First-principles data

compound & space group & system & functional & remark & result & observed \\
\hline
α-cristobalite germanium(IV) oxide & P4$_1$2$_1$2 & uniaxial ε_[100] = +2.25%, ε$_⊥$ = 0 & r²SCAN & - & static dielectric constant 5.3 & unstrained GeO2 (P42/mnm): static permittivity = 14.5 (single crystal, in the basal plane, infrared reflectance) \\
NiLiHf & I4mm & - & PET-OMat-S (machine-learned potential) & - & bulk modulus 79 GPa & - \\
Sr$_2$GeSe$_4$ & Ama2 & biaxially strained by -0.75% in the (001) plane & r²SCAN & - & static dielectric constant 11.2 & - \\
CdLi$_2$GeS$_3$Se & Cm & - & HSE & - & theoretical band gap 3.01 eV & - \\
ordered KGe$_{0.5}$Sn$_{0.5}$Bi & P3m1 & - & HSE & - & shear modulus (Hill average) 13.79 GPa; Young's modulus (Hill average) 34.41 GPa; elastic constant C11 48.31 GPa; elastic constant C12 15.97 GPa; elastic constant C13 11.84 GPa; elastic constant C33 33.21 GPa & - \\
ordered Cd$_{0.6}$Zn$_{0.4}$S$_{0.2}$Te$_{0.8}$ & Cm & biaxially strained by -1.2% in the (010) plane & HISS & - & theoretical smallest direct gap 2.121 eV; energy relative to the unstrained cell 2.423 meV/atom; mean in-plane stress, positive in tension -1.083 GPa & - \\
InTlRb$_2$O$_4$ & P2/m & biaxially strained by -1% in the (010) plane & r²SCAN & without LO-TO splitting & highest zone-center phonon 471 cm-1 & - \\
AgYBaS$_2$Se & Cmcm & - & HSE & - & volume 25.7 Å³/atom & - \\